First-principles data

When monoclinic C6H8P8S8 (space group C2/m, No. 12) (pressurized to 3 GPa) is calculated with r2SCAN+D3(BJ), the density of states N(E) averaged over approximately EF ± 0.4 eV is 0.163 states/eV per atom. When monoclinic Ba4Sn3Ge9 (space group Cm, No. 8) (under uniaxial strain of +0.8% in the [001] direction) is calculated with DFT-r2SCAN, the density of states N(E) averaged over approximately EF ± 0.4 eV is 0.385 states/eV per atom, the E_strain is 0.358 meV per atom and the uniaxial stress σ (positive in tension) is 0.500 GPa. When TiWS3Se (space group P3m1) (on the lattice of NbWS3Se) is calculated with DFT-PBEsol, the density of states N(E) averaged over approximately EF ± 0.4 eV is 0.285 states/eV per atom. When TiTa2NbS8 (space group P2/m) (+3.6% shear strain between [100] and [001]) is calculated with HISS, the density of states N(E) averaged over approximately EF ± 0.4 eV is 0.362 states/eV per atom. When Ta2Sn3Te10 (space group P-3m1) (+2% biaxial strain in the (0001) plane) is calculated with HSE06+D3(BJ), the density of states N(E) averaged over approximately EF ± 0.4 eV is 0.341 states/eV per atom. When tetragonal UPd2Si2 (space group I4/mmm, No. 139) is calculated with AM05+SOC, the density of states N(E) averaged over approximately EF ± 0.4 eV is 1.377 states/eV per atom, the largest on-site spin moment is 1.546 Bohr magnetons and the maximum on-site orbital magnetic moment (absolute value) is 2.423 Bohr magnetons. Experiment gives it an ordered moment of 2.2 μB (for U, give or take 0.1, at 5 K, by neutron diffraction, on a single crystal). We ran DFT-PBEsol on MnCu3Fe6Al6 (space group C2) and found that its density of states N(E) averaged over approximately EF ± 0.4 eV is 0.986 states/eV per atom, its spin polarization ratio near the Fermi energy is -2.89 % and its largest on-site spin moment is 1.951 Bohr magnetons. When hexagonal Ca3Sb2P (space group P-62m, No. 189) is calculated with DFT-r2SCAN (remark: doubtful), the density of states N(E) averaged over approximately EF ± 0.4 eV is 0.102 states/eV per atom. When Ta4GaB (space group P4/mcc) is calculated with DFT-PBEsol, the density of states N(E) averaged over approximately EF ± 0.4 eV is 0.479 states/eV per atom. When tetragonal Fe2Ru9Cu (space group P4/mmm, No. 123) is calculated with PBEsol+SOC, the density of states N(E) averaged over approximately EF ± 0.4 eV is 1.247 states/eV per atom, the largest on-site spin moment is 1.485 Bohr magnetons and the maximum on-site orbital magnetic moment (absolute value) is 0.060 Bohr magnetons. We ran DFT-PBEsol on cubic Mo4Au3O12 (space group Im-3, No. 204) (-1% (001) biaxial strain) and found that its density of states N(E) averaged over approximately EF ± 0.4 eV is 0.311 states/eV per atom, its E_strain is 3.749 meV per atom and its average in-plane stress (tensile positive) is -4.874 GPa. When orthorhombic AgPSe (space group Pnma, No. 62) (biaxially strained by +1.6% in the (001) plane, cell otherwise fixed) is calculated with DFT-r2SCAN, the density of states N(E) averaged over approximately EF ± 0.4 eV is 0.125 states/eV per atom, the E_strain is 3.849 meV per atom and the average in-plane stress (tensile positive) is 1.694 GPa.